First-principles data

| Compound | Symmetry | Case | Functional | Remark | Result | expt. |
|---|---|---|---|---|---|---|
| Sr2OsH6 | Fm-3m, cubic | - | DFT-r2SCAN | - | ΔHf -0.69 eV atom⁻¹ | - |
| half-Heusler ScAuSn | F-43m | (100) surface | DFT-r2SCAN | may be polar | surface formation energy 1.52 J/m^2 | - |
| Fe5Ni3 | Cmmm, orthorhombic | - | DFT-r2SCAN | - | site magnetic moment (max.) 3.01 μB; net magnetization 2.10 T; magnitude of the spin polarization at the Fermi level 58 %; E(lowest non-FM order) − E(FM) 139 meV per magnetic atom | Fe0.625Ni0.375 (alloy): saturation moment per atom = 1.914 μB (2 K, mean moment, mainly fcc) |
| Li2MgCl4 | Imma, orthorhombic | - | DFT-HSE06 | - | theoretical Eg (direct) 6.93 eV | - |
| TiTaC2 | P4/mmm, tetragonal | - | the RPA on formation and cohesion (on r²SCAN's orbitals) | - | cohesive energy in the random-phase approximation 7.61 eV atom⁻¹ | - |
| HfTe4 | P4/mcc, tetragonal | - | r²SCAN+rVV10 | - | rigidity modulus 25 GPa; Young's modulus E 60 GPa | - |
| MnIr4 | I4/m | double counting: fixed, bands: r2scan, kelvin: 600 | r²SCAN+DMFT at 600 K with a fixed double counting | - | magnetic-ion contribution to the states at the poorer edge of the DMFT gap (0 if there is no gap or a wide band sets it) 0.00 % | - |
| HfSnO4 | Cmmm, orthorhombic | - | DFT-HSE06 | - | theoretical Eg (direct) 4.11 eV; theoretical band gap in the presence of spin-orbit coupling 4.12 eV | - |
| LaAu | Pm-3m, cubic | - | DFT-r2SCAN | - | K0 72 GPa | - |
| TbRh2Ge2 | I4/mmm, tetragonal | - | DFT-r2SCAN | - | average volume per atom 17.4 Å^3/atom | volume = 17.43 Å³/atom (diffraction) |
| Ba2SiSe3S | P21, monoclinic | - | DFT-HSE06 | - | theoretical band gap 3.58 eV | - |
| LiIr2Si | Fm-3m, cubic | - | r²SCAN, harmonic | - | lowest optical phonon frequency ω_opt(Γ) in r2SCAN (< 0 if imaginary) 177 cm^-1; frequency of the top phonon branch at Γ at the r2SCAN level, ignoring LO-TO splitting 529 cm^-1; DFT (r2SCAN) frequency of the lowest-lying period-doubling lattice mode (imaginary taken as negative) 113 cm^-1; r2SCAN imaginary soft-mode frequency (most negative value, 0 if none) 0 cm^-1; maximum phonon frequency (r2SCAN) 538 cm^-1; first moment of the normalized r2SCAN phonon density of states 282 cm^-1 | - |
| Au2ZrAl | Pmmn | (100) surface | DFT-r2SCAN | - | electron work function 4.55 eV | - |
| MgZr2Ag | P4/mmm, tetragonal | reaction: uptake_H2 | the RPA on a reaction (on r²SCAN's orbitals, with some energies from r²SCAN) | with the correction of another form of a product | RPA-calculated energy liberated on incorporation of H2 2.37 eV per molecule | - |
| LiSCN | Pnma | (311) surface | r²SCAN+rVV10 | - | surface formation energy 0.27 J/m^2 | - |
| alpha′-gallium(III) sulfide | Cc, monoclinic | - | DFT-r2SCAN | - | net magnetic moment μ 0.00 μ_B/atom | - |
| marcasite iron disulfide | Pnnm, orthorhombic | - | DFT-r2SCAN | - | rigidity modulus 136 GPa; Young's modulus E 316 GPa | FeS2 (pyrite, Pa-3): shear modulus = 125.7 GPa (298 K, Voigt-Reuss-Hill average), Young's modulus = 286.8 GPa (298 K, average value) |
| stannite-type CuZn2GaSe4 | - | - | DFT-HSE06 | - | average volume per atom 22.7 Å^3/atom | - |
| Mg2MnWO6 | R3, rhombohedral | - | the RPA on the spins' coupling (on r²SCAN+U's orbitals) | - | RPA energy gain of ferromagnetic over antiparallel alignment -7 meV per magnetic atom | - |
| VMnGa5 | Cmmm, orthorhombic | - | DFT-r2SCAN | - | site magnetic moment (max.) 3.01 μB; net magnetization 0.33 T; magnitude of the spin polarization at the Fermi level 16 %; E(lowest non-FM order) − E(FM) 10 meV per magnetic atom | - |
| YCu4In | F-43m, cubic | - | DFT-r2SCAN | - | crystallographic density Dx 8.22 g/cc; formation energy with respect to competing phases -28 meV atom⁻¹; atomisation energy per atom 3.99 eV atom⁻¹; density of states at the Fermi level 0.04 per eV per atom | - |
| CrB-type calcium monosilicide | - | - | DFT-r2SCAN | - | net magnetic moment μ 0.00 μ_B/atom | - |
| SbSe2 | C2/m | - | DFT-HSE06 | - | theoretical band gap 1.30 eV | - |
| AgSbTe | C2/m, monoclinic | - | r²SCANh | - | net magnetic moment μ 0.00 μ_B/atom | - |
| Ca3SbP | Pm-3m, cubic | - | DFT-HSE06 | - | theoretical Eg (direct) 1.23 eV | - |
| CaSbO2Cl | P21/m, monoclinic | - | r²SCAN+rVV10 | - | average volume per atom 18.7 Å^3/atom | - |
| spinel cadmium chromium sulfide | - | - | DFT-r2SCAN | - | ΔHf -1.01 eV atom⁻¹ | - |
| LiAgF4 | C2/c, monoclinic | (0 1 0) surface | DFT-r2SCAN | - | surface formation energy 0.23 J/m^2 | - |
| Fe5GeB2 | I4/mcm, tetragonal | - | DFT-r2SCAN | - | K0 196 GPa | - |
| Heusler GdAg2In | - | - | DFT-r2SCAN | - | average volume per atom 21.4 Å^3/atom | volume = 21.12 Å³/atom (diffraction) |
| Mn11Pd21 | P4/mmm, tetragonal | (1 0 1) surface | DFT-r2SCAN | - | surface formation energy 1.73 J/m^2 | - |
| CaCl2-type platinum dioxide | - | - | derived from the RPA on formation and cohesion (on r²SCAN's orbitals) | - | ΔEf per O atom (RPA) -0.78 eV | - |